DFT results

- Cu2HgSnSe2S2 (C2, #5): DFT-r2SCAN electron-phonon coupling λ with 0.05 holes per atom in r2SCAN 0.12, logarithmic mean energy of the phonons that couple with 0.05 holes per atom in r2SCAN 10.0 meV, superconducting temperature by anisotropic theory with 0.05 holes per atom in r2SCAN 0.0 K, superconducting temperature with 0.05 holes per atom in r2SCAN 0.0 K
- W2O3I4 (C2/m): r2SCAN+rVV10 formation energy -1.12 eV/atom
- DyIrGe (Pnma): DFT-PBEsol logarithmic mean energy of the phonons that couple 11.4 meV, product of λ and the phonons' mean square energy 73 meV²
- NaSnI3 (Cmc21, #36): HSE06+D3 highest vibration at Γ, without the longitudinal shift, in HSE06 174 cm⁻¹, share of the strongest infrared line in the strength of all, in HSE06 21 %, strength of the strongest infrared line in HSE06 133 km/mol per formula unit, strength per volume of all the infrared lines in HSE06 3.53 km/mol per Å³
- Zr3Mo3P2N (P-62m, #189): anisotropic Eliashberg theory in r2SCAN superconducting temperature by anisotropic Eliashberg theory in r2SCAN, with any correction for spin-orbit coupling 0.8 K
- zinc-blende InP (F-43m): B3LYP computed band gap 1.28 eV; vs observed: band gap 1.34 eV (zincblende, 300 K, direct)
- Mg2ZnTe3 (Cc, #9): Boltzmann equation in r2SCAN+rVV10 ratio of the best direction's lattice thermal conductivity to the worst's at 300 K by the Boltzmann equation in r2SCAN 1.14, lattice thermal conductivity in r2SCAN with dispersion forces at 300 K in the worst direction 9.39 W/(m K), mean width of the phonons, as a share of their frequency, at 300 K by the Boltzmann equation in r2SCAN 0.94 %, mean lattice thermal conductivity at 300 K by the Boltzmann equation in r2SCAN 9.97 W/(m K)
- cubic perovskite lead hafnate: DD-r2SCANH with spin-orbit coupling computed band gap 3.56 eV; vs observed: PbHfO3 (perovskite, Pbam): band gap 3.4 eV (optical measurement)